- Mg39O40Pb [C2/m]: r²SCAN ρ 3.93 g/cm3, ΔE vs. competing phases 50 meV/atom, cohesive energy (E_coh) 5.18 eV atom⁻¹
- P4S13V2 [P-1]: r2SCAN+rVV10 volume per atom 23.3 Å^3/atom; vs lab value: volume 23.14 Å³/atom (diffraction)
- AcVO4 [I41/amd]: HSE06 calculated min. direct gap 4.74 eV
- TcZr [Pm-3m], (210) surface plane: r²SCAN workfunction 3.74 eV